Calculations on ordered Hf0.5Zr0.5O2 (space group P-4m2) with PET-MAD-S 1.6 (machine-learned potential) yield a V/N of 11.2 A^3/atom.
Calculations on CdSn3O4 (space group Pmm2) (at 4.5 gigapascals) with PBE+D3(BJ) yield a V/N of 15.6 A^3/atom.
With PET-MAD-S 1.6 (machine-learned potential), we obtain for MoCoSi (space group P-62m) (+1.5% [11-20] uniaxial strain) a V/N of 12.5 A^3/atom.
With DFT-PBEsol, we obtain for HfTi3CN (space group Amm2) (-3% [100] uniaxial strain) a V/N of 13.0 A^3/atom.
Calculations on cubic SrTiO3 (space group Pm-3m) (-1.5% uniaxial strain along [111]) with DFT-PBEsol yield a V/N of 11.8 A^3/atom. Experiment gives unstrained SrTiO3 (Pm-3m) a volume of 11.91 Å³/atom (diffraction).
With MACE-MPA-0 (machine-learned potential), we obtain for α-GaAsO4 (space group P3_121) a V/N of 15.1 A^3/atom. In the lab, GaAsO4 (P3121) shows a volume of 13.61 Å³/atom (173 K, diffraction).
With PBE+rVV10L, we obtain for HfRuCoNi (space group F-43m) a V/N of 14.1 A^3/atom.
Calculations on Sc2PBr (space group P4/mmm) with PET-MAD-S 1.6 (machine-learned potential) yield a V/N of 18.7 A^3/atom.
Calculations on Cd3SeTe2 (space group P-3m1) (at 1 gigapascals) with CHGNet 0.3.0 (machine-learned potential) yield a V/N of 26.8 A^3/atom.
With DFT-PBEsol, we obtain for Sc2AlN3 (space group Immm) (+1.5% (001) biaxial strain) a V/N of 10.6 A^3/atom.
With DFT-PBEsol, we obtain for niccolite (NiAs) a V/N of 13.9 A^3/atom. Experiment gives it a volume of 14.07 Å³/atom (diffraction).
With DFT-PBEsol, we obtain for Sc2Y2AlN5 (space group R3m) a V/N of 11.8 A^3/atom.
With DFT-r2SCAN, we obtain for ordered Hf0.5Zr0.5SiO4 (space group I-4m2) a V/N of 10.9 A^3/atom.
Calculations on ScCl (space group R-3m) with DFT (LDA) yield a V/N of 21.4 A^3/atom.
Calculations on AuGaSe2 (space group P3m1) with MACE-MPA-0 (machine-learned potential) yield a V/N of 26.3 A^3/atom.
With LAK, we obtain for PdCoOS (space group R3m) (-2% (11-20) biaxial strain) a V/N of 13.5 A^3/atom.